Computed values

We ran r²SCAN+SOC on the (101) surface of NbIr (P4/mmm) (4.6 Å film) (remark: doubtful: the cells may differ in a second way, such as a distortion that only some of them made, so their differences needn't come from the stated change) and found that its average DOS within approximately ±0.2 eV of the Fermi level is 0.823 states/eV per atom.
When YAu8Al2(110) surface (C2/m) (12.1 Å thin film) is calculated with r2SCAN, the average DOS within approximately ±0.2 eV of the Fermi level is 0.326 states/eV per atom.
When NbSe4(100) surface (P4/mcc) (17.6 Å thin film) is calculated with r2SCAN, the average DOS within approximately ±0.2 eV of the Fermi level is 0.267 states/eV per atom.
We ran r2SCAN on the (100) surface of Hf2ZrC3 (I4/mmm) (9.8 Å film) and found that its average DOS within approximately ±0.2 eV of the Fermi level is 0.255 states/eV per atom.
When Ag3Al4(11-20) surface (R-3m) (7.4 Å thin film) is calculated with LDA (remark: doubtful), the average DOS within approximately ±0.2 eV of the Fermi level is 0.453 states/eV per atom.
When MnNi2Ga3 (P4/mmm) is calculated with PBEsol, the average DOS within approximately ±0.2 eV of the Fermi level is 0.420 states/eV per atom, the spin polarization near the Fermi level is -1.74 % and the largest atomic spin magnetic moment is 2.243 μ_B.
We ran PBEsol on Ti5Ni3(110) surface (P4/mmm) (4.2 Å thin film) and found that its average DOS within approximately ±0.2 eV of the Fermi level is 1.341 states/eV per atom.
When the (100) surface of Au8Al (C2/m) (13.2 Å film) is calculated with r2SCAN, the average DOS within approximately ±0.2 eV of the Fermi level is 0.280 states/eV per atom.
When TiAgAl2(100) surface (I-4m2) (3.9 Å thin film) is calculated with HSE12, the average DOS within approximately ±0.2 eV of the Fermi level is 0.619 states/eV per atom.
We ran PBEsol on HfAgZn(10-10) surface (P-62m) (6.7 Å thin film) and found that its average DOS within approximately ±0.2 eV of the Fermi level is 0.837 states/eV per atom.
We ran HSE06 on the (010) surface of NiTi (Pnma) (8.1 Å film) and found that its average DOS within approximately ±0.2 eV of the Fermi level is 0.708 states/eV per atom.
When CaScSb (I4/mmm) is calculated with r2SCAN, the average DOS within approximately ±0.2 eV of the Fermi level is 1.030 states/eV per atom.
We ran PBEsol on NaCl-type ThN and found that its average DOS within approximately ±0.2 eV of the Fermi level is 0.476 states/eV per atom and its avg. Fermi velocity vF is 7.209 10⁵ m/s.
When Zr6NO2(001) surface (Pnnm) (4.9 Å thin film) is calculated with vdW-DF2, the average DOS within approximately ±0.2 eV of the Fermi level is 0.680 states/eV per atom.
When the (11-20) surface of Mo2C (R-3m) (5.9 Å film) is calculated with PBEsol, the average DOS within approximately ±0.2 eV of the Fermi level is 0.883 states/eV per atom.
We ran HSE06 on Sr6N2OF3(010) surface (C2/m) (11.1 Å thin film) (remark: doubtful: the average over energy may be far from the value at the Fermi level itself, and can even change the other way) and found that its average DOS within approximately ±0.2 eV of the Fermi level is 0.161 states/eV per atom.
We ran HSE06 on ScHfZn2(110) surface (Fm-3m) (6.9 Å thin film) and found that its average DOS within approximately ±0.2 eV of the Fermi level is 0.680 states/eV per atom.
We ran BEEF-vdW on V3Cr2(001) surface (I4/mmm) (21.8 Å thin film) and found that its average DOS within approximately ±0.2 eV of the Fermi level is 1.145 states/eV per atom.
We ran r²SCAN+rVV10 on Mg4GaSn5(101) surface (P4/mmm) (9.9 Å thin film) (remark: doubtful) and found that its average DOS within approximately ±0.2 eV of the Fermi level is 0.430 states/eV per atom.
When CrMoCN(11-20) surface (P3m1) (7.0 Å thin film) is calculated with r2SCAN, the average DOS within approximately ±0.2 eV of the Fermi level is 0.585 states/eV per atom.
We ran r2SCAN on a (101) surface slab of Ta3WMn2 (≈12-Å-thick layer, film plane {310} in the underlying cubic frame, outermost Mn exchanged for Fe) and found that its average DOS within approximately ±0.2 eV of the Fermi level is 0.604 states/eV per atom, its spin polarization near the Fermi level is -3.62 % and its largest atomic spin magnetic moment is 2.932 μ_B.
We ran HSE06 on CrIr5(110) surface (P4/mmm) (3.8 Å thin film) and found that its average DOS within approximately ±0.2 eV of the Fermi level is 1.139 states/eV per atom.
We ran vdW-DF3-opt2 on CaAuZn3(110) surface (Cmcm) (15.3 Å thin film) and found that its average DOS within approximately ±0.2 eV of the Fermi level is 0.462 states/eV per atom.
We ran HSE06 on HfTaGaC(10-10) surface (P-3m1) (13.7 Å thin film) and found that its average DOS within approximately ±0.2 eV of the Fermi level is 0.314 states/eV per atom.
We ran HSE06 on CaPt2GeSi (P4/nmm) and found that its average DOS within approximately ±0.2 eV of the Fermi level is 0.350 states/eV per atom.
We ran PBEsol on Ti5Pt4Pd(110) surface (P4/mmm) (5.9 Å thin film) and found that its average DOS within approximately ±0.2 eV of the Fermi level is 1.514 states/eV per atom.
When YMn2Si2 (I4/mmm) is measured, the ordered moment is 2.4 μB (for Mn, 80 K, neutron powder diffraction). We ran TM on YMn2Si2 (I4/mmm) and found that its average DOS within approximately ±0.2 eV of the Fermi level is 0.533 states/eV per atom, its spin polarization near the Fermi level is -21.72 % and its largest atomic spin magnetic moment is 1.919 μ_B.
We ran r2SCAN on LaNiCuSi2(100) surface (I-4m2) (6.1 Å thin film) and found that its average DOS within approximately ±0.2 eV of the Fermi level is 0.656 states/eV per atom.
We ran r2SCAN on ZrCu2Ga (Fm-3m) and found that its average DOS within approximately ±0.2 eV of the Fermi level is 0.278 states/eV per atom and its avg. Fermi velocity vF is 7.955 10⁵ m/s.
When Sc6FeSe2(10-10) surface (P-62m) (6.3 Å thin film) is calculated with LDA, the average DOS within approximately ±0.2 eV of the Fermi level is 1.240 states/eV per atom.
We ran r2SCAN on LaNiCuGa(11-20) surface (R3m) (4.2 Å thin film) and found that its average DOS within approximately ±0.2 eV of the Fermi level is 0.971 states/eV per atom.
We ran r²SCAN+rVV10 on Ca2Ni2Ge (C2/c) and found that its average DOS within approximately ±0.2 eV of the Fermi level is 0.525 states/eV per atom.